When Ge₄SSeTe₂ [R3m] is calculated with PBEsol, the theoretical largest eigenvalue gap in the neighborhood of the Fermi level is 0.364 eV and the theoretical E_gap (HOMO-LUMO) is 0.364 eV.
We ran HSE06 on a sheet of Pt4S3Se5 and found that its theoretical largest eigenvalue gap in the neighborhood of the Fermi level is 2.093 eV and its theoretical E_gap (HOMO-LUMO) is 2.093 eV.
We ran HSE03 on a Ge_Cd center in Sr2PbO4-type SnCd₂O₄ (12.5% Ge-doped) and found that its theoretical largest eigenvalue gap in the neighborhood of the Fermi level is 1.228 eV and its theoretical E_gap (HOMO-LUMO) is 1.228 eV.
We ran LDA on an In_Ga center (3-fold site) in Ga₃Fe [P4₂/mnm] (1/24 substitution) and found that its theoretical largest eigenvalue gap in the neighborhood of the Fermi level is 0.408 eV and its theoretical E_gap (HOMO-LUMO) is 0.408 eV.
We ran PBEsol on MgCN2 [R-3m] and found that its theoretical largest eigenvalue gap in the neighborhood of the Fermi level is 3.669 eV and its theoretical E_gap (HOMO-LUMO) is 3.669 eV.
When a neutral Oᵢ center in Zn₃HgCd₂Se₆ [P3m1] (36-atom supercell) is calculated with RS-DDH, the theoretical largest eigenvalue gap in the neighborhood of the Fermi level is 1.171 eV and the theoretical E_gap (HOMO-LUMO) is 1.171 eV.
We ran HSE06 on a Co_In center in PtGa₂In₆O₈ [Fm3̄m] (1/12 substitution) and found that its theoretical largest eigenvalue gap in the neighborhood of the Fermi level is 0.438 eV, its theoretical E_gap (HOMO-LUMO) is 0.438 eV, its M_tot per cell is 4 μ_B and its largest single-site spin moment (m_max) is 2.835 μ_B.
When Zn₅Mg₃S₅Se₃ [Pm] is calculated with DD-RSH-CAM, the theoretical largest eigenvalue gap in the neighborhood of the Fermi level is 3.652 eV and the theoretical E_gap (HOMO-LUMO) is 3.652 eV.
We ran GW (G₀W₀@r2SCAN) on Ga₇InP₆Sb₂ [Pm] and found that its theoretical largest eigenvalue gap in the neighborhood of the Fermi level is 1.206 eV and its theoretical E_gap (HOMO-LUMO) is 1.206 eV.
We ran rMS-RPBEl on α-Ga2O3 [R-3c] and found that its theoretical largest eigenvalue gap in the neighborhood of the Fermi level is 3.099 eV and its theoretical E_gap (HOMO-LUMO) is 3.099 eV. Experiment gives it a band gap of 5.1 eV (α, corundum).
We ran rVV10 on a neutral As_S center (6-fold site) in Bi₄As₂S₃ [P3̄m1] (36-atom supercell) and found that its theoretical largest eigenvalue gap in the neighborhood of the Fermi level is 0.309 eV and its theoretical E_gap (HOMO-LUMO) is 0.000 eV.
We ran DD-r2SCANH on TiZr₂GeO₈ [C222] and found that its theoretical largest eigenvalue gap in the neighborhood of the Fermi level is 5.284 eV and its theoretical E_gap (HOMO-LUMO) is 5.284 eV.
We ran r2SCAN+rVV10 on CrGe₂F₆ [P1̄] and found that its theoretical largest eigenvalue gap in the neighborhood of the Fermi level is 1.245 eV and its theoretical E_gap (HOMO-LUMO) is 1.245 eV.
We ran PBEsol on a neutral Vac_Si center (site 1 of 2) in CsSiTe₃ [Cc] (40-atom supercell) and found that its theoretical largest eigenvalue gap in the neighborhood of the Fermi level is 0.895 eV and its theoretical E_gap (HOMO-LUMO) is 0.895 eV.
When Mn substituting for Fe (site 1 of 2) in FeCl3 [P1] (1 in 8) is calculated with HSE06+D3(BJ), the theoretical largest eigenvalue gap in the neighborhood of the Fermi level is 2.138 eV, the theoretical E_gap (HOMO-LUMO) is 2.138 eV, the M_tot per cell is 1 μ_B and the largest single-site spin moment (m_max) is 3.984 μ_B.
When a neutral Vac_Al center (site 3 of 3) in ordered In₀.₆₂₅Al₀.₃₇₅As [Pm] (32-atom supercell) is calculated with HSE06, the theoretical largest eigenvalue gap in the neighborhood of the Fermi level is 0.911 eV and the theoretical E_gap (HOMO-LUMO) is 0.000 eV.
We ran HSE06 on a neutral S-on-Bi antisite in YTl2BiS4 [P2/m] (32-atom cell) and found that its theoretical largest eigenvalue gap in the neighborhood of the Fermi level is 0.960 eV and its theoretical E_gap (HOMO-LUMO) is 0.000 eV.
When a vanadium atom occupying a Nb lattice site in NbTa₂K₃O₉ [Cmmm] (1/4 substitution) is calculated with MN12-SX, the theoretical largest eigenvalue gap in the neighborhood of the Fermi level is 2.812 eV and the theoretical E_gap (HOMO-LUMO) is 2.812 eV.
When a neutral Oᵢ center in RhLiCs₂Cl₆ [P3̄m1] (30-atom supercell) is calculated with HSE06, the theoretical largest eigenvalue gap in the neighborhood of the Fermi level is 3.372 eV and the theoretical E_gap (HOMO-LUMO) is 3.372 eV.
We ran mBJ on CsK2Au3Sb2 [R-3m] and found that its theoretical largest eigenvalue gap in the neighborhood of the Fermi level is 1.479 eV and its theoretical E_gap (HOMO-LUMO) is 1.479 eV.
We ran r2SCAN+D4 on Al substituting for Cd in AgCd2GaS4 [Pmn21] (1 in 8) and found that its theoretical largest eigenvalue gap in the neighborhood of the Fermi level is 1.639 eV and its theoretical E_gap (HOMO-LUMO) is 0.000 eV. Experiment gives undoped AgCd2GaS4 (Pmn21) a band gap of 2.28 eV (single crystal, 297 K, optical absorption edge).
When a Mn_Si center in akimotoite (MgSiO₃) [R3̄] (1/8 substitution) is calculated with r2SCAN+rVV10, the theoretical largest eigenvalue gap in the neighborhood of the Fermi level is 3.277 eV and the theoretical E_gap (HOMO-LUMO) is 3.277 eV. Experimentally, undoped MgSiO3 (enstatite, Pbca) has a band gap of 8.8 eV (300 K, normal-incidence specular reflectance).
When Bi substituting for Sn in Cu2ZnSnS4 [I-4] (1 in 5) is calculated with DD-r2SCANH, the theoretical largest eigenvalue gap in the neighborhood of the Fermi level is 0.818 eV, the theoretical E_gap (HOMO-LUMO) is 0.018 eV, the M_tot per cell is 1 μ_B and the largest single-site spin moment (m_max) is 0.115 μ_B.
When a Cd_In center (site 2 of 2) in ε-InSe [P6̄m2] (1/16 substitution) is calculated with r2SCAN+rVV10 (remark: doubtful: the moment doesn't fit the electron count, so bands are partly filled on this k-mesh), the theoretical largest eigenvalue gap in the neighborhood of the Fermi level is 0.518 eV and the theoretical E_gap (HOMO-LUMO) is 0.000 eV. In the lab, undoped InSe (P-6m2) shows a band gap of 1.31 eV (4 K, near-band-edge photoluminescence peak).
When beta-MoSi2 [P6222] is calculated with HSE06, the theoretical largest eigenvalue gap in the neighborhood of the Fermi level is 0.562 eV and the theoretical E_gap (HOMO-LUMO) is 0.562 eV.
We ran r2SCAN on PtAg₃F₇ [Cm] and found that its theoretical largest eigenvalue gap in the neighborhood of the Fermi level is 1.441 eV and its theoretical E_gap (HOMO-LUMO) is 1.441 eV.
When ZnCd₅Se₂Te₄ [P3m1] is calculated with DD-RSH-CAM, the theoretical largest eigenvalue gap in the neighborhood of the Fermi level is 1.406 eV and the theoretical E_gap (HOMO-LUMO) is 1.406 eV.
When a S_P center (next to 3 Al and 1 In) in Al₅InP₆ [C222] (1/12 substitution) is calculated with WC, the theoretical largest eigenvalue gap in the neighborhood of the Fermi level is 1.380 eV and the theoretical E_gap (HOMO-LUMO) is 0.000 eV.
We ran HSE06 on a Ge_Ga center in Al₂GaInO₆ [R3m] (1/4 substitution) and found that its theoretical largest eigenvalue gap in the neighborhood of the Fermi level is 3.296 eV and its theoretical E_gap (HOMO-LUMO) is 0.000 eV.
When PtSn₃SSe₇ [P1] is calculated with HSE06, the theoretical largest eigenvalue gap in the neighborhood of the Fermi level is 0.834 eV and the theoretical E_gap (HOMO-LUMO) is 0.834 eV.
We ran AM05 on a neutral Hf interstitial in Cs2HfBrI5 [I4mm] (36-atom cell) and found that its theoretical largest eigenvalue gap in the neighborhood of the Fermi level is 1.253 eV and its theoretical E_gap (HOMO-LUMO) is 0.000 eV.
When a neutral F interstitial in Hf2TiGeO8 [P2/m] (24-atom cell) is calculated with M06-SX, the theoretical largest eigenvalue gap in the neighborhood of the Fermi level is 2.290 eV, the theoretical E_gap (HOMO-LUMO) is 1.538 eV, the M_tot per cell is 1 μ_B and the largest single-site spin moment (m_max) is 0.355 μ_B.